Simulation summary

CaMnFeP2 in No. 119, fixed CaMnFeAs2 cell; DFT (PBEsol); magnetic moment: 0.3 μ_B/atom
FeAsCl in Pmn21, at 2.5 GPa; DFT (PBEsol); average volume per atom: 15 Å^3/atom
LiFe2CuO6 in R32; DFT (PBE) (remark: not the ground state); largest atomic spin magnetic moment: 2.021 μB
half-Heusler TiPtGe in No. 216, +0.8% (001) biaxial strain; DFT (PBEsol) (remark: without LO-TO splitting); highest Γ-point phonon frequency: 248 cm⁻¹
SnZnS2 in No. 115; DFT (PBEsol); average volume per atom: 25 Å^3/atom
EuTe in Fm-3m, +2% uniaxial strain along [111]; DFT (PBE); computed VBM–CBM gap: 0.0 eV; vs observed: unstrained EuTe (Fm-3m): band gap = 2.06 eV (1.7 K, 4f-5d, optical spectroscopy)
Ni2CuInBi in No. 156, fixed Ni2AuInBi cell; DFT (PBE); density of states within about 0.2 eV of the Fermi energy: 0.375 states/eV per atom
rutile HfO2; DFT (PBE); theoretical density: 9.064 g/cm3; avg. NN distance r_NN: 2.104 Å; unit-cell parameter a: 4.881 Å; lattice parameter c: 3.238 Å; Hf-site bond length averaged over the 6 nearest neighbours: 2.105 Å; vs observed: HfO2 (tetragonal, P42/nmc): density = 10 g/cm³ (high-temperature form)
hexagonal Y2O3 in No. 164; DFT (PBEsol); ε(0): 19; vs observed: Y2O3 (Ia-3): static permittivity = 15 (gate dielectric)
PtSn4-type IrSn4, -1.5% (001) biaxial strain; revPBE; computed VBM–CBM gap: 0.0 eV; vs observed: unstrained IrSn4 (I41/acd): band gap = 0 eV (a metal, no gap)
InPt in No. 221; PET-OMat-S (machine-learned potential); isotropic aggregate V_P: 3.446 km s⁻¹; isotropic aggregate V_S: 1.371 km s⁻¹; Debye temperature derived from elastic moduli: 175.6 K
PbO, 2D slab, biaxial strain ε_∥ = +1%; AM05; valence band maximum below the vacuum level: 4.1 eV